B₅BeZr₃ in R32, #155 / r²SCAN / incompressibility 220 GPa
ORb₄ in I4/mmm, #139, (001) surface plane / r2SCAN+rVV10 / work function φ 2.18 eV
ordered SiTe₀.₅S₁.₅ in C2, #5, temperature: 300 / Boltzmann equation in r2SCAN+rVV10 / average lattice thermal conductivity at room temperature (r2SCAN+rVV10) 8.2 W m⁻¹ K⁻¹ / smallest eigenvalue of the κ_L tensor at room temperature (r2SCAN-BTE) 6.62 W m⁻¹ K⁻¹ / max/min LTC anisotropy at room temperature (DFT-r2SCAN + BTE) 1.61 / average phonon broadening relative to mode frequency at room temperature from the BTE with the r2SCAN functional 0.71 % / relative coherence contribution to the lattice thermal conductivity at room temperature (BTE, r2SCAN) 0.59 %
nickel dioxide in Pnma, #62, gap: G0W0, wavelength: 365, period: 100, width: 30, height: 150 / r2SCAN with the gap of G₀W₀@r2SCAN, with independent particles / film n at 365 nm 3.27 / film k at 365 nm 2.94
ordered Zr₀.₇₅Ti₀.₂₅Te in P-6m2, #187 / r²SCAN / atomic volume 23.6 Å3/atom
Ba₂CrO₄ in Pnma, #62 / r2SCAN+U / atomic volume 16.9 Å3/atom; vs expt.: Ba2CrO4 (Pna21): volume = 16.76 Å³/atom (diffraction)
B₂GaLaO₆ in R-3, #148, temperature: 300 / Boltzmann equation in PET-MAD, on a structure that the potential relaxed and DFT didn't / off-diagonal share of the lattice thermal conductivity at room temperature in an MLIP-based BTE calculation 24.24 % / fraction of the scattering of heat-carrying phonons arising from four-phonon (4ph) processes at room temperature in a Boltzmann transport calculation with a machine learning interatomic potential (MLIP) 10.2 % / thermal-conductivity-weighted median phonon mean free path at room temperature from the BTE with a machine-learning interatomic potential 2.8 nm / BTE-calculated a-axis lattice thermal conductivity κ_L at room temperature using a machine learning potential (MLP) 2.22 W m⁻¹ K⁻¹ / κ_L along b at room temperature (BTE, MLIP) 2.22 W m⁻¹ K⁻¹ / lattice thermal conductivity along [001] at room temperature obtained by solving the BTE with MLIP force constants 1.54 W m⁻¹ K⁻¹
ordered In₀.₂₅Ga₀.₇₅O₂H in Pm, #6 / r²SCAN / calculated VBM–CBM gap 3.51 eV